Computed values

Rb2InBiIBr5 (No. 1) by DFT (PBEsol) -> calculated smallest direct gap 1.077 eV
zinc-blende BeSe (No. 216) by DSH -> calculated smallest direct gap 5.875 eV; vs expt.: smallest direct gap 5.5 eV (zincblende, direct gap at zone centre)
ordered In0.25Ga0.75P (No. 6) by HSE06 hybrid DFT -> calculated smallest direct gap 1.814 eV
AlSiS3 (No. 162), fixed InSiS3 cell by DD-RSH-CAM -> calculated smallest direct gap 3.729 eV
GaAl2N3 (Imm2), at 10 GPa by r2SCAN meta-GGA -> calculated smallest direct gap 4.006 eV; vs expt.: GaAl2N3 (alloy, P63mc): band gap 4.87 eV (film, optical transmittance and reflectance)
ZnN6 (No. 5), (001) in-plane biaxial strain of -2.4%, no out-of-plane cell relaxation by r2SCAN meta-GGA -> calculated smallest direct gap 3.797 eV
CuAuAl2S4 (No. 82) by HLE17 -> calculated smallest direct gap 2.271 eV
MoSnO4 (No. 198), (001)-plane biaxial strain: +1.5% by HSE06 hybrid DFT -> calculated smallest direct gap 3.992 eV
ScRhZn4 (No. 216), uniaxially strained by +2.4% along [001], zero transverse strain by BLYP -> calculated smallest direct gap 0.402 eV
RbBa2TaO5 (No. 71) by TASK -> calculated smallest direct gap 4.611 eV
InGa3Al3As7 (R3m) by HSEsol -> calculated smallest direct gap 1.000 eV
BaAl2O4 (No. 40) by HSE06 hybrid DFT -> calculated smallest direct gap 5.588 eV; vs expt.: BaAl2O4 (P63): band gap 5.8 eV (approximate)
In2AlAs3 (No. 156) by rMGGAC -> calculated smallest direct gap 1.658 eV
ZrS3 (P21/m), +2% uniaxial strain along [100], other dimensions held by TASK -> calculated smallest direct gap 1.929 eV; vs expt.: unstrained ZrS3 (ZrSe3 type, P21/m): smallest direct gap 2.57 eV (single crystal, E perpendicular to b, optical absorption)
fergusonite LaNbO4 (No. 15), (001) in-plane biaxial strain of +2.4%, no out-of-plane cell relaxation by DD-PBE0 -> calculated smallest direct gap 6.135 eV; vs expt.: unstrained LaNbO4 (monoclinic fergusonite, C2/c): band gap 4.35 eV (powder, UV-vis diffuse reflectance)
K4SeSO6 (No. 156), (0001)-plane biaxial strain: -2% by HSE06 hybrid DFT -> calculated smallest direct gap 5.889 eV
GaPO4 (No. 20) by M06-HF -> calculated smallest direct gap 14.07 eV; vs expt.: GaPO4 (P3121): band gap 7.1 eV
HGaO2 (No. 166), fixed HAlO2 cell by Hartree-Fock -> calculated smallest direct gap 15.40 eV; vs expt.: HGaO2 (α, orthorhombic, Pnma): optical gap 5.27 eV (direct allowed, sol-gel film on quartz annealed at 300 C, UV-VIS absorption)
Cs2AgRhCl6 (P-3m1), -2% biaxial strain in the (10-10) plane by DFT (PBEsol) -> calculated smallest direct gap 1.367 eV
AuSbO4 (No. 15) by HSE06 hybrid DFT -> calculated smallest direct gap 3.751 eV
Hf2TiS6 (No. 164), (0001) in-plane biaxial strain of +2%, no out-of-plane cell relaxation by rVV10 -> calculated smallest direct gap 0.363 eV
SrGa4O7 (C2/c), +1.6% uniaxial strain along [001], other dimensions held by N12-SX -> calculated smallest direct gap 4.577 eV
Lu2O2Te (No. 164), (10-10)-plane biaxial strain: -1% by SCAN+rVV10 -> calculated smallest direct gap 0.630 eV
MgSc2SnN4 (No. 121) by HSE06 hybrid DFT -> calculated smallest direct gap 3.741 eV, hole mass (harmonic mean over directions) 1.543 m_e, shear modulus (Hill average) 53.14 GPa, Young's modulus (Hill average) 141.6 GPa, elastic constant C11 177.0 GPa, elastic constant C12 122.1 GPa